First-principles data

Task: estimate the r²SCAN result for Nb3In intermetallic (P4/mmm).
Answer: mean atomic volume 18.9 Å³ per atom
In experiments on Nb3In (Pm-3n), the volume is 18.64 Å³/atom (diffraction).

Q: What does r²SCAN give for Y2MgAl (P4/mmm) (on the lattice of Y2ZnAl)?
A: The electronic DOS in a window of about ±0.2 eV centered on the Fermi energy is 0.552 states/eV per atom, the Fermi-surface average of v_F is 3.401 10⁵ m/s, the ħω_p (directional average) is 3.039 eV, the intraband plasma frequency ω_p (E ∥ ab) is 2.978 eV, the ω_p ∥ c is 3.158 eV and the ρ × λ (directional average) is 22.74 10⁻¹⁶ Ω m².

Q: What does DD-r²SCANH give for CsPbCO3F (P-6m2)?
A: The calculated band gap E_g is 6.18 eV.
When it is measured, the band gap is 4.15 eV.

Task: estimate the MACE-MPA-0 (machine-learned potential) result for Na2LiSb (sodium lithium antimonide) (F-43m).
Answer: lowest optical phonon frequency at Γ (imaginary shown as negative) 106.3 1/cm

Q: What does N12-SX give for Ti2Mo2Se5Te3 (P3m1) (on the lattice of W2Mo2Se5Te3)?
A: The calculated band gap E_g is 0.00 eV.

Q: What does r²SCAN give for Zr2NbC2 (C2/c)?
A: The λ is 0.350 and the conduction-electron mean free path at room temperature is 6.883 nm.

Task: estimate the r²SCAN+D3(BJ) result for AgCuCdSiSe4 (I-4).
Answer: mean atomic volume 23.5 Å³ per atom

Q: What does r²SCAN give for ordered Sr0.5Ca0.5O (P4/mmm) (superlattice with 3/3 periodicity)?
A: The density is 4.229 g/cm3, the average nearest-neighbor distance is 2.421 Å, the a-axis length is 3.546 Å, the c-axis length is 14.96 Å, the mean bond length at the Sr site for 6-fold coordination is 2.539 Å and the mean bond length at the Ca site for 6-fold coordination is 2.467 Å.

Q: What does r²SCAN give for Ta2VCo (Immm) (remark: doubtful)?
A: The electronic DOS in a window of about ±0.4 eV centered on the Fermi energy is 0.715 states/eV per atom, the spin polarisation in the vicinity of the Fermi level is 54.37 %, the highest Γ-point phonon frequency of the simulation cell is 279.7 1/cm and the maximum atom-resolved spin moment is 1.314 Bohr magnetons.

Q: What does HSE06 give for Li2TlSbO4 (I-42m)?
A: The lowest optical phonon frequency at Γ (imaginary shown as negative) is 74.52 1/cm.

Task: estimate the PBEsol result for BeLi2SiTe4 (I-4).
Answer: bulk modulus B 33 GPa

Q: What does HSE06+D3 give for Se2S (C2)?
A: The mean atomic volume is 29.3 Å³ per atom.

Q: What does LDA give for PtCd2 intermetallic (Fm-3m)?
A: The mean atomic volume is 20.6 Å³ per atom.

Task: estimate the PBEsol result for magnesium metaphosphate (P-31m).
Answer: conduction-band effective mass 0.45 m_e

Task: estimate the WC result for PbZn3Hg2S5Se (Cm).
Answer: calculated band gap E_g 0.59 eV

Q: What does DD-r²SCANH give for ordered In0.5Al0.5MoO4 (P-3m1) ((0001) plane strained biaxially by +0.5%)?
A: The calculated smallest direct gap is 5.246 eV.

Task: estimate the MS-PBEl result for Ca2ThS4 (calcium thorium sulfide) (Cmmm) ([001] axis strained uniaxially by -3%).
Answer: strain energy per atom 7.475 meV atom⁻¹ and uniaxial tensile stress (negative in compression) -2.731 GPa

Task: estimate the HSE06 result for ScNi4Al intermetallic (Cmmm).
Answer: Debye characteristic temperature from elastic data 475.0 K

Task: estimate the LDA result for Ca2InSbO6 (C2/m).
Answer: mean atomic volume 12.5 Å³ per atom

Task: estimate the PET-OMAD-S (machine-learned potential) result for In2TeS5 (P1).
Answer: mean atomic volume 27.5 Å³ per atom

Q: What does PBEsol give for Nb4AsP3 (Pmm2) (-4.5% biaxial strain in the (001) plane)?
A: The mean atomic volume is 15.3 Å³ per atom.

Task: estimate the PBEsol result for Ag2CdSiTe4 (I-42m) (remark: without LO-TO splitting).
Answer: maximum zone-center phonon frequency (no LO-TO splitting) 344 1/cm

Task: estimate the PET-OMAD-S (machine-learned potential) result for Ag2CdSiSe3Te (Cm).
Answer: bulk modulus B 50 GPa

Q: What does optPBE-vdW give for AgCuBi2S2Te2 (C2)?
A: The conduction-band effective mass is 0.50 m_e.

Q: What does PBEsol give for TiIrPtNi (Pmmm)?
A: The transverse sound velocity v_t of the polycrystalline aggregate is 3.029 km s⁻¹ and the Debye characteristic temperature from elastic data is 422.6 K.

Q: What does HSEsol give for ordered Cd0.125Zn0.875Se0.25Te0.75 (Pmm2) ((010) plane strained biaxially by +1.6%)?
A: The calculated smallest direct gap is 1.613 eV.

Task: estimate the PBEsol result for Zr3Ti3Ge2Si (P-62m).
Answer: mean atomic volume 17.5 Å³ per atom

Q: What does CHGNet 0.3.0 (machine-learned potential) give for NaRhF6 (R-3) (remark: without LO-TO splitting)?
A: The maximum zone-center phonon frequency (no LO-TO splitting) is 613 1/cm.

Task: estimate the PBEsol result for GaAlNP (Pmc21).
Answer: ΔE_f -0.61 eV per atom

Q: What does LAK give for NaTl3Br4 (Cmmm)?
A: The ΔE_f is -1.38 eV per atom.

Task: estimate the r²SCAN result for palladium diantimonide (Pnnm) ([010] axis strained uniaxially by +2.4%).
Answer: mean atomic volume 24.2 Å³ per atom
As measured, unstrained PdSb2 (Pa-3) has a volume of 22.51 Å³/atom (diffraction).

Task: estimate the rVV10 result for YHBrI (P63mc) (-1% uniaxial strain along [0001]) (remark: without LO-TO splitting).
Answer: maximum zone-center phonon frequency (no LO-TO splitting) 976 1/cm